With DFT-HSE06, we obtain for a neutral vacant nickel site (Va_Ni) (10-fold site) in Ni3Si4 (P-1, no. 2) (35 atoms per supercell) an electronic density of states near the Fermi level (within about 0.4 eV) of 0.258 states/eV per atom. Calculations on a (101) slab of MgHf4In5 (P4/mmm, no. 123) (thickness t = 6.1 Å) with HISS (remark: doubtful: it includes the strain energy of another functional's geometry) yield a surface energy σ of 1.54 J/m². With mBEEF, we obtain for a palladium-for-iridium substitution (Pd_Ir) in B2 IrAl (substituted fraction x = 1/16) a ΔE_sub of 0.50 eV. With HSE06+D3(BJ), we obtain for a neutral sulfur vacancy (Va_S) (site 2 of 4) in S (sulfur) (P212121, no. 19) (32 atoms per supercell, pure elements as reference) (remark: doubtful: it includes the strain energy of another functional's geometry) an energy of formation of 0.17 eV. Calculations on Ba3TcO6 (C2/m, no. 12) with PBEsol+DMFT yield a largest long-lived d-shell local moment in the paramagnetic state of 0.789 μB, a largest instantaneous d-electron local moment of 1.760 μB and a mass enhancement m*/m of 1.788. Calculations on a gallium-for-germanium substitution (Ga_Ge) (site 3 of 4) in ordered Ge0.7Si0.3 (I-4m2, no. 119) (substituted fraction x = 1/21) with PET-MAD-S 1.6 (machine-learned potential) yield a ΔE_sub of -0.19 eV. With r²SCAN+SOC, we obtain for a neutral vacant chlorine site (Va_Cl) in a sheet of RuTlOCl4 (28 atoms per supercell) an electronic density of states near the Fermi level (within about 0.4 eV) of 0.444 states/eV per atom. Calculations on a mercury-for-indium substitution (Hg_In) in LaPd6In (P4/mmm, no. 123) (substituted fraction x = 1/4) with optB88-vdW (remark: doubtful: it includes the strain energy of another functional's geometry) yield a ΔE_sub of 1.35 eV. With SevenNet-0+D3(BJ) (machine-learned potential), we obtain for a neutral Hf-on-Sr antisite in Sr2HfTiO6 (C2/m) (30-atom cell, from the pure elements) an energy of formation of 2.28 eV. With MACE-MPA-0 (machine-learned potential), we obtain for K2Pd2CoS4 (Fmmm, no. 69) a K_0 of 18 GPa. Calculations on a neutral vacant oxygen site (Va_O) in HfGeO4 (hafnium germanate) (C2/c, no. 15) (24 atoms per supercell, pure elements as reference) with MACE-MPA-0+D3(BJ) (machine-learned potential) yield an energy of formation of 4.43 eV. Calculations on the neutral hydrogen interstitial (H_i) in MgZn2O3 (P-3m1, no. 164) (48 atoms per supercell) with DFT-r2SCAN yield a calculated widest band gap in the vicinity of the Fermi level of 1.984 eV and a calculated electronic gap between occupied and empty levels of 0.000 eV. As measured, MgZn2O3 (alloy, P63mc) has a band gap of 3.99 eV (film, optical transmission).